DFT results

1. Si2N2O in Cmc21, -0.5% uniaxial strain along [001]: r²SCAN volume 11.8 Å³/atom; vs measured: unstrained Si2N2O (Cmc21): volume = 11.81 Å³/atom (diffraction)
2. InGa2N3 in P3m1: r²SCAN volume 12.7 Å³/atom
3. Na₂LiIrBr₆ in P3̄m1, #164: rev-vdW-DF2 volume 28.7 Å³/atom
4. PdIrGeSi in Cmmm: SevenNet-l3i5 (machine-learned potential) (remark: doubtful: it relaxed to a cell whose proportions differ from the given one's by over 8%) volume 15.3 Å³/atom
5. Cu₃N in Pm3̄m, #221: OFR2 volume 13.5 Å³/atom; vs measured: volume = 13.87 Å³/atom (diffraction)
6. CsBaCl₃ in P4/mbm, #127: PBEsol+D3 volume 38.1 Å³/atom
7. Na₃H₂F in P3̄m1, #164: r2SCAN+D3(BJ)+SOC volume 12.7 Å³/atom
8. B2 CoGa in Pm-3m: AM05 volume 11.6 Å³/atom; vs measured: volume = 11.98 Å³/atom (diffraction)
9. MgHgTe₂ in P4̄m2, #115: r²SCAN volume 34.6 Å³/atom
10. Ga2Al5P7 in Imm2: GGA-PBEsol volume 20.4 Å³/atom
11. In₄Al₂As₃Sb₃ in P3m1, #156: vdW-DF2 volume 33.5 Å³/atom
12. BeZn₃Se₄ in P4̄3m, #215: GGA-PBEsol volume 20.8 Å³/atom